Calculated properties

compound  symmetry  method  result  measured
Ti$_3$TaNb$_2$GeSi$_2$  Amm2  LAK  density of states within about 0.2 eV of the Fermi energy 0.702 states/eV per atom  -
SO2  I41/amd  rev-vdW-DF2  average volume per atom 11.1 Å3/atom  SO2 (Aea2): volume = 18.45 Å³/atom (143 K, diffraction)
Sr4N2FCl  R-3m  PBEsol  electron effective mass 0.34 mₑ  -
Sc2AuIn  P4/mmm  PBEsol  average volume per atom 20.4 Å3/atom  -